ordered GeTe$_{0.5}$Se$_{0.5}$ [P4/mmm] by DFT-PBE (remark: doubtful: it includes the strain energy of another functional's geometry) => E$_{form}$ -0.1 eV/atom
tetragonal Mn₆PtNiN₂ [P4/mmm], ε_biax = -1.2% in the (001) plane by r²SCAN+rVV10 => DOS within ~0.2 eV of E$_F$ 1.154 states/eV per atom, elastic strain energy 6.753 meV per atom, average of the two in-plane principal stresses (tension taken as positive) -9.023 GPa
HgGeF$_6$ [P4/mmm] by DFT (LDA) => volume per atom 18 Å^3/atom
RuCoNi intermetallic [P2$_1$/m] by DFT-PBEsol => calculated band-gap energy 0.0 eV
barium osmium gallium oxide Ba$_2$OsGaO$_6$ [Fm$\bar{3}$m], lattice fixed to that of Sr$_2$OsGaO$_6$ by r²SCAN+D3(BJ) => maximum site-projected spin moment 1.308 μ_B
lanthanum boride LaB$_6$ [Pm$\bar{3}$m], P = 4 GPa by DFT-r2SCAN (remark: without LO-TO splitting) => highest optical phonon frequency at Γ 1305 cm⁻¹; vs observed: LaB6 (Pm-3m) at ambient pressure: highest zone-centre phonon 1258 cm⁻¹ (A1g, highest Raman-active mode, Raman scattering)
BAl$_3$N$_4$ [P$\bar{4}$3m] by DFT-HSE06 => calculated minimum direct energy gap 4.634 eV
tungsten titanium oxide WTiO$_4$ [I$\bar{4}$m2], under biaxial strain of +3% in the (001) plane by DFT (LDA) => DOS within ~0.2 eV of E$_F$ 0.378 states/eV per atom, elastic strain energy 40.50 meV per atom, average of the two in-plane principal stresses (tension taken as positive) 19.34 GPa
Al$_3$P$_2$As [I$\bar{4}$m2], lattice fixed to that of Ga$_3$P$_2$As by DFT (LDA) => calculated band-gap energy 1.3 eV
gallium aluminum oxide GaAlO$_3$ [R32] by DFT-PBEsol => volume per atom 9 Å^3/atom
SrFe2SnO6 [P4/mmm] by DFT-PBE => DOS within ~0.2 eV of E$_F$ 0.306 states/eV per atom, spin polarisation near the Fermi level -1.38 %, maximum site-projected spin moment 2.696 μ_B
Mo$_2$CoNi intermetallic [Pmmm] by DFT-PBEsol (remark: doubtful) => average Fermi velocity 3.217 10⁵ m/s
ordered MgS$_{0.5}$Se$_{0.5}$ [R$\bar{3}$m] by vdW-DF (remark: without LO-TO splitting) => highest optical phonon frequency at Γ 344 cm⁻¹
hafnium oxide HfO$_2$ [P4$_2$/nmc] by DFT-PBEsol => volume per atom 11 Å^3/atom; vs observed: HfO2 (P21/c): volume 11.53 Å³/atom (diffraction)
Co$_3$Pt$_3$PdZn intermetallic [P4mm] by MACE-MPA-0 (machine-learned potential) => volume per atom 14 Å^3/atom
In4Se3S [P3m1] by MACE-MPA-0+D3(BJ) (machine-learned potential) (remark: without LO-TO splitting) => highest optical phonon frequency at Γ 265 cm⁻¹
PbGeTi$_2$O$_6$ [P4/mmm] by DFT-PBEsol => calculated minimum direct energy gap 1.813 eV
ordered Sn$_{0.25}$Si$_{0.25}$Ge$_{0.5}$ [P3m1] by DFT-PBEsol => volume per atom 25 Å^3/atom
ZrCrN2 [P-6m2] by DFT-PBE (remark: doubtful) => DOS within ~0.2 eV of E$_F$ 0.452 states/eV per atom
In4S3Se3 [R32], -3.6% biaxial strain in the (10-10) plane by r²SCANh (remark: doubtful: the step to a band edge, which was taken from another method's bands, may not hold here) => calculated band-gap energy 0.7 eV
GeSb$_2$S$_4$, ultrathin sheet by SCAN (remark: doubtful) => valence band maximum below the vacuum level 5.1 eV
ordered Ga$_{0.5}$In$_{0.5}$As$_{0.5}$Sb$_{0.5}$ [Pmm2] by TASK (remark: doubtful: so small a gap may close between the k-points) => calculated band-gap energy 0.0 eV
ScInN2 [P4/mmm] by PET-MAD-S 1.6+D3(BJ) (machine-learned potential) => energy difference ΔE with respect to the Cm ordered configuration 8.853 meV per atom
magnesium antimonide Mg$_3$Sb$_2$ [P$\bar{3}$m1], under biaxial strain of -3% in the (10$\bar{1}$0) plane by LAK => volume per atom 26 Å^3/atom; vs observed: unstrained Mg3Sb2 (P-3m1): volume 26.18 Å³/atom (diffraction)
ordered Si$_{0.5}$Ge$_{2.5}$N$_4$ [Pm], under biaxial strain of -1.2% in the (001) plane by DFT-PBEsol (remark: doubtful) => directional harmonic mean hole mass ⟨1/m$_h$*⟩⁻¹ 4.425 mₑ, elastic strain energy 4.457 meV per atom
MoSi$_2$C$_3$ [P3m1] by TPSS => E$_{form}$ 0.1 eV/atom
SbNbTe$_4$, ultrathin sheet by DFT-PBEsol => calculated band-gap energy 0.0 eV
AsNbS$_4$ [I$\bar{4}$], lattice fixed to that of SbNbS$_4$ by DFT-PBEsol => calculated band-gap energy 0.4 eV
monoclinic Gd2O3 [C2/m], -3.6% biaxial strain in the (001) plane by rigid-ion Morse (force field) => elastic strain energy 25.96 meV per atom, average of the two in-plane principal stresses (tension taken as positive) -8.428 GPa
In8P3As5 [Pm], -2% biaxial strain in the (001) plane by DFT-PBEsol => volume per atom 26 Å^3/atom
rock-salt SiC [Fm$\bar{3}$m] by r²SCAN+rVV10 (remark: doubtful: it includes the strain energy of another functional's geometry) => E$_{form}$ 0.5 eV/atom; vs observed: SiC (3C, F-43m): formation enthalpy -62.7 kJ/mol (298 K)
Sr2HfTaO6 [P4/mmm] by WC => DOS within ~0.2 eV of E$_F$ 0.235 states/eV per atom